Simulation summary

Within DFT (PBEsol), Pb$_3$Sn$_2$CdS$_6$ [P4mm] (at a pressure of 0.5 GPa) is found to have an atomic volume of 24.0 Å3/atom.
Measurements on AlSb (F-43m) find a Poisson's ratio of 0.268 (isotropic average of measured elastic constants), a Knoop hardness of 4 GPa, a longitudinal speed of sound of 4.85 km/s (298 K), a transverse speed of sound of 2.84 km/s and a Debye temperature of 292 K. Within DFT (PBE), AlSb is found to have a ν$_{VRH}$ of 0.257, a Vickers hardness H$_V$ from an empirical formula of 4.343 GPa, a polycrystalline longitudinal sound velocity of 4.638 km/s, a S-wave velocity of the polycrystalline material of 2.655 km/s and a Debye temperature (elastic) of 281.8 K.
PbHg$_6$Te$_7$ [R3m] was studied in PBE+D3, where its atomic volume equals 37.6 Å3/atom.
GaScAl$_2$O$_6$ [Imm2] was studied in hybrid DFT (HSE06), where its calculated E$_g$ equals 4.47 eV.
Within DFT (PBEsol), Cu$_2$Bi [P6$_3$/mmc] (at a pressure of 6 GPa) is found to have a DOS near E$_F$ (about ±0.2 eV) of 0.368 states/eV per atom.
RbKCd$_2$F$_6$ [Fm-3m] was studied in DFT (PBEsol) (remark: doubtful), where its reciprocal of the direction-averaged inverse hole effective mass equals 0.894 mₑ.
InGa$_2$Al$_3$N$_6$ [Cm] (at a pressure of 8 GPa) was studied in HSE06@PBE, where its calculated lowest direct bandgap equals 3.400 eV.
Within DFT (r2SCAN), PbSb$_2$O$_6$ [P-31m] (+2.4% biaxial strain parallel to (10-10)) (remark: without LO-TO splitting) is found to have a highest Γ-point phonon frequency of 649 cm^-1.
Within DFT (PBE), dhcp Al (remark: doubtful) is found to have a ⟨v$_F$⟩ of 12.70 10⁵ m/s.
Within PBE+D3(BJ), AuSbO$_2$ [P4mm] (remark: doubtful) is found to have a ΔE$_f$ of -0.43 eV atom⁻¹.
HgZnSe$_2$ [P3m1] was studied in SevenNet-l3i5 (machine-learned potential) (remark: without LO-TO splitting), where its highest Γ-point phonon frequency equals 186 cm^-1.
Within DFT (PBE), Be$_5$Pd [F-43m] (-1% biaxial strain parallel to (110)) is found to have an atomic volume of 8.8 Å3/atom.
AuVO$_2$ [R-3m] was studied in revPBE (remark: doubtful: it includes the strain energy of another functional's geometry), where its ΔE$_f$ equals -1.48 eV atom⁻¹.
Within DFT (r2SCAN), Zr2HfO6 [I4/mmm] (on the lattice of Zr2TiO6) is found to have an average nearest-neighbor distance of 2.163 Å and an average of the 8 shortest interatomic distances from the Hf site of 2.158 Å.
tetragonal perovskite SrRuO$_3$ [I4/mcm] (+0.5% biaxial strain parallel to (001)) was studied in MACE-MPA-0 (machine-learned potential), where its strain energy E$_s$ equals 0.328 meV/atom and its direction-averaged in-plane stress σ$_{ip}$ (positive for tension) equals 0.845 GPa.
Within DFT (PBE), Hf$_2$Zr$_2$CN$_3$ [R-3m] (+1.5% biaxial strain parallel to (0001)) is found to have an a-axis length of 3.300 Å, a c-axis lattice parameter of 31.54 Å, a mass density of 9.941 g/cc, an average nearest-neighbor distance of 2.287 Å, a minimum first-shell coordination distance d$_{min}$ of C of 2.310 Å and a distance from carbon to the furthest atom in its first coordination sphere of 2.310 Å.
Within DFT (LDA), GeSi$_2$O$_6$ [C2] (+1% [100] uniaxial strain) is found to have a calculated lowest direct bandgap of 4.566 eV.
Li$_2$TaNbO$_6$ [C2] (-3% biaxial strain parallel to (001)) was studied in DFT (PBE), where its distance from niobium to the furthest atom in its first coordination sphere equals 2.024 Å and its strain component in the direction normal to (001) equals -0.981 %.
Within DFT (LDA), a free-standing 2D crystal of MoSe$_2$ is found to have an E$_{vac}$ − E$_{VBM}$ of 5.40 eV.
In$_3$BSb$_4$ [Pm] was studied in DFT (PBE), where its mass density equals 5.600 g/cc, its average nearest-neighbor distance equals 2.589 Å, its a-axis length equals 7.328 Å, its b equals 4.387 Å, its c-axis lattice parameter equals 7.770 Å and its lattice angle β of the conventional cell equals 90.04 deg.
Ga$_3$Al$_3$AsP$_5$ [P1] was studied in RPBE (remark: doubtful), where its electron effective mass equals 0.48 mₑ.
Experimentally, unstrained Ag (P63/mmc) has a volume of 17.81 Å³/atom (diffraction). hcp Ag [P63/mmc] (-1.5% biaxial strain in the (0001) plane) was studied in EAM (force field), where its atomic volume equals 16.8 Å3/atom.
Experimentally, TiC (Fm-3m) has a volume of 10.13 Å³/atom (diffraction). rock-salt TiC [Fm-3m] was studied in GFN1-xTB (tight binding), where its atomic volume equals 9.8 Å3/atom.
Within PBEsol+U, Cd$_2$Mn$_3$O$_8$ [C2/m] ((010) in-plane biaxial strain of +3%, no out-of-plane cell relaxation) is found to have a highest spin magnetic moment among all atomic sites of 3.013 μB.
Within PET-MAD-S 1.6+D3(BJ) (machine-learned potential), Ba$_2$HfPbO$_6$ [P4/mmm] (+2% biaxial strain parallel to (001)) is found to have a lowest optical phonon frequency at Γ (imaginary shown as negative) of 68.68 cm^-1.
CoNiSi$_4$ [C2/m] (+1.5% [001] uniaxial strain) was studied in DFT (PBEsol), where its DOS near E$_F$ (about ±0.4 eV) equals 0.201 states/eV per atom.
Within DFT (PBEsol), In$_2$GaAlP$_4$ [R3m] (at a pressure of 1 GPa) (remark: without LO-TO splitting) is found to have a highest Γ-point phonon frequency of 437 cm^-1.
Within DFT (PBEsol), Cd$_5$HgZn$_2$Se$_8$ [P3m1] (remark: doubtful: the gap is so narrow that the bands may be crossed or inverted) is found to have a calculated lowest direct bandgap of 0.045 eV.
Within DFT (PBE), K$_2$Se [Fm-3m] (at the lattice parameters of K$_2$Te) is found to have an average nearest-neighbor distance of 3.567 Å and an average of the 8 shortest interatomic distances from the Se site of 3.567 Å.
Within DFT (r2SCAN), CoNi$_2$Pd [P3m1] (at the lattice parameters of CoNi$_2$Cu) is found to have a magnetic moment of 0.91 Bohr magnetons per atom.
Within WC, goethite (HFeO2) [Pnma] (no spin) is found to have a DOS near E$_F$ (about ±0.4 eV) of 0.787 states/eV per atom.
Within DFT (LDA), TiWC$_2$ [R-3m] (at the lattice parameters of ZrWC$_2$) is found to have a DOS near E$_F$ (about ±0.2 eV) of 0.366 states/eV per atom and a ⟨v$_F$⟩ of 5.229 10⁵ m/s.